Crystal	Space group	Case	Theory	Remark	Result	lab value
B4P2AsSb	Cm	-	r2SCAN	-	calculated bandgap energy 0.75 eV	-
C11b Cr2Al	-	-	PBEsol	-	lowest optical phonon frequency at Γ (imaginary shown as negative) 219.0 1/cm	-
orthorhombic FeCoPdNi	Pmmm	under uniaxial strain of -1% in the [100] direction	PBEsol	-	DOS within ~0.2 eV of EF 0.716 states/eV per atom; degree of spin polarisation around EF -60.21 %; highest spin moment of any atom 2.842 Bohr magnetons; E(ε) − E(0) 0.468 meV/atom; uniaxial normal stress (compression negative) -1.379 GPa	-
Pb3ZrTi2O9	Pmm2	+1% biaxial strain in the (001) plane	r2SCAN	-	unit cell dimension a 4.019 Å; cell length b 11.95 Å; unit-cell edge length c 4.242 Å; crystal density 7.764 g/cm3; mean nearest-neighbor separation 2.030 Å; minimum distance from Ti to its nearest neighbors 1.764 Å	-
rock-salt hafnium mononitride	-	-	r2SCAN	-	DOS within ~0.2 eV of EF 0.293 states/eV per atom; mean magnitude of the group velocity on the Fermi surface 11.21 10⁵ m/s; shear modulus (VRH average) 170.9 GPa; VRH Young's modulus 429.1 GPa; elastic stiffness coefficient c11 630.4 GPa; elastic stiffness coefficient c12 122.8 GPa	shear modulus 174 GPa (rock salt), Young's modulus 411 GPa (rock salt), C11 679 GPa (rock salt), C12 119 GPa (295 K, neutron scattering)
Pt6TiSi2	P-62m	-	PET-OMAD-S (machine-learned potential)	-	bulk modulus 216 GPa	-
tetragonal MgHgS2	P-4m2	-	PBE	-	elastic stiffness coefficient c13 45.58 GPa; elastic stiffness coefficient c33 61.61 GPa; elastic stiffness coefficient c44 25.26 GPa	-
monoclinic LaYTaNbO8	P2	-	PBE	-	calculated direct gap Eg,dir 3.797 eV	-
orthorhombic chromium tetraboride	Pnnm	-	WC	-	calculated bandgap energy 0.00 eV	-
chalcopyrite copper gallium selenide	-	-	PBE+D3	doubtful: so small a gap may close between the k-points	calculated bandgap energy 0.09 eV	band gap 1.7 eV (experimental value quoted from Samanta)
ZrN	P63/mmc	-	PBE	-	crystal density 7.199 g/cm3; mean nearest-neighbor separation 2.300 Å; unit cell dimension a 3.194 Å; unit-cell edge length c 5.496 Å; ⟨d⟩ from the Zr site to its 6 NNs 2.300 Å	ZrN (Fm-3m): density 7.32 g/cm³ (theoretical density)
tetragonal CaPbHfTiO6	I-4	(110) in-plane biaxial strain of -1%	PET-MAD-S 1.6+D3(BJ) (machine-learned potential)	-	E(ε) − E(0) 3.000 meV/atom; mean in-plane stress σ∥ (positive = tensile) -3.978 GPa	-
GeYSbS4	I-4m2	-	PET-OMAD-S (machine-learned potential)	-	lowest optical phonon frequency at Γ (imaginary shown as negative) -119.5 1/cm	-
orthorhombic WTiSi2	Pmc21	-	BLYP	-	DOS within ~0.2 eV of EF 0.722 states/eV per atom	-
trigonal Ga6Sb5As	P3m1	-	MACE-MPA-0 (machine-learned potential)	-	formation enthalpy -0.18 eV atom⁻¹	-
NaCl-type lanthanum mononitride	-	-	SevenNet-l3i5 (machine-learned potential)	-	aggregate compressional wave velocity VP 5.264 km s⁻¹; polycrystalline transverse sound velocity 2.604 km s⁻¹; Debye temperature derived from elastic moduli 327.9 K	Debye temperature 300 K (B1, calorimetric, computed per mole of metal atoms, not per mole of all atoms, low-temperature specific heat)
tetragonal Cu2HgCl4	I-42m	-	PET-OMAD-S (machine-learned potential)	-	formation enthalpy -0.51 eV atom⁻¹	-
rhombohedral Ge2BiSbS5	R3m	-	r2SCAN	-	DOS within ~0.2 eV of EF 0.107 states/eV per atom	-
tetragonal PbHgSTe	P4/mmm	-	LDA (VWN)	-	calculated bandgap energy 0.00 eV	-
rhombohedral PtAgCu2	R-3m	in the NiAgCu2 lattice	PBEsol	-	ρλ perpendicular to the c-axis 7.097 10⁻¹⁶ Ω m²; ρ × λ parallel to the c axis 10.49 10⁻¹⁶ Ω m²	-
hexagonal HfTaFe4	P63mc	(0001) in-plane biaxial strain of -1.5%	PBE	doubtful	net spin moment 0.81 Bohr magnetons per atom	-
hexagonal Zr5Ge3	P63/mcm	under uniaxial strain of +2% in the [0001] direction	PBEsol	-	DOS within ~0.4 eV of EF 0.548 states/eV per atom; uniaxial normal stress (compression negative) 4.407 GPa	-
tetragonal NaGaSe2	I4/mcm	-	PBE	-	average volume per atom 23.8 Å³ per atom	-
Ni10Zn3Si3	Amm2	-	MACE-MPA-0 (machine-learned potential)	-	lowest optical phonon frequency at Γ (imaginary shown as negative) 72.16 1/cm	-
rhombohedral Li2CdSnPb2	R3m	-	r2SCAN	doubtful: it includes the strain energy of another functional's geometry	formation enthalpy -0.16 eV atom⁻¹	-
α-PbO2-type germanium oxide	-	-	PW91	-	average electron effective mass 0.20 mₑ	-
monoclinic Be5Fe2Al4	C2/m	-	PBEsol	-	DOS within ~0.4 eV of EF 0.376 states/eV per atom	-
tetragonal sodium octafluoroprotactinate	I4/mmm	under uniaxial strain of -1.2% in the [001] direction	r2SCAN	-	static dielectric constant κ 6.0	-
cubic strontium disilicide	P4332	-	PBE	-	bulk modulus 58 GPa	bulk modulus 50.3 GPa (SrSi2 type)
beta-tin Si	I41/amd	-	LDA	-	DOS within ~0.2 eV of EF 0.346 states/eV per atom; mean magnitude of the group velocity on the Fermi surface 12.76 10⁵ m/s	-
NbOBrI	-	two-dimensional crystal, biaxial strain ε∥ = -0.75%	PBE	-	average electron effective mass 0.65 mₑ	-
PdAuSn2	P-3m1	+1% uniaxial strain along [0001]	PBEsol	-	average volume per atom 21.0 Å³ per atom	-